{"compound": "rhombohedral In2B3As2Sb3", "space_group": "R3m", "method": "PBEsol", "ΔHf [eV atom⁻¹]": 0.28}
{"compound": "rhombohedral CsB2NbO6", "space_group": "R-3m", "method": "G0W0+BSE", "binding energy of the lowest zero-momentum exciton [eV]": 1.185, "index of refraction n at a wavelength of 589 nm accounting for electron-hole attraction": 1.862}
{"compound": "NaLuBi2O6", "space_group": "R3", "method": "r²SCAN", "calculated density [g/cc]": 8.064, "nearest-neighbor distance averaged over all atoms [angstrom]": 2.177, "lattice parameter a [angstrom]": 5.719, "c-axis lattice parameter [angstrom]": 15.53, "⟨dNN⟩ (Lu site, 6-fold coordination) [angstrom]": 2.230}
{"compound": "W3MoSe8", "space_group": "P-6m2", "system": "+1.2% biaxial strain in the (0001) plane", "method": "rVV10", "remark": "without LO-TO splitting", "highest-frequency Γ mode without LO–TO splitting [cm-1]": 327}
{"compound": "AuReO4", "space_group": "I-4", "method": "HSE06", "calculated minimum vertical band gap [eV]": 2.480}
{"compound": "Sr2CdI6", "space_group": "P-31m", "system": "at 1.5 GPa", "method": "HSE06+D3", "calculated energy band gap [eV]": 3.22}
{"compound": "monoclinic SnThK2Se2S2", "space_group": "P2/m", "method": "r²SCAN", "calculated density [g/cc]": 4.518, "nearest-neighbor distance averaged over all atoms [angstrom]": 2.953, "lattice parameter a [angstrom]": 7.475, "unit-cell edge length b [angstrom]": 4.321, "c-axis lattice parameter [angstrom]": 7.804, "angle between the a and c axes of the conventional cell [degrees]": 108.4}
{"compound": "hexagonal magnesium germanide Mg2Ge", "space_group": "P-62m", "method": "rSCAN", "remark": "doubtful: it includes the strain energy of another functional's geometry", "ΔHf [eV atom⁻¹]": -0.26, "measured": "Mg2Ge (Fm-3m): formation enthalpy -115 kJ/mol, or -0.398 eV/atom"}
{"compound": "orthorhombic CClN", "space_group": "Pmmn", "method": "PET-OMAD-S+D3(BJ) (machine-learned potential)", "remark": "without LO-TO splitting", "highest-frequency Γ mode without LO–TO splitting [cm-1]": 2219, "measured": "highest zone-centre phonon 2210 cm⁻¹ (polycrystal, 78 K, Raman)"}
{"compound": "PtAu5", "space_group": "Cmmm", "system": "-1.2% biaxial strain in the (100) plane", "method": "r²SCAN", "first-shell Au bond distance (max.) [angstrom]": 2.944, "strain along the (100) plane normal [%]": 1.842}
{"compound": "monoclinic ZnCd5Se2S2Te2", "space_group": "Cm", "method": "PBEsol", "compression modulus [GPa]": 52}
{"compound": "tetragonal GaAg2BO4", "space_group": "I-4", "system": "ε_biax = -0.75% in the (001) plane", "method": "HSE06", "volume per atom [Å³/atom]": 11.3}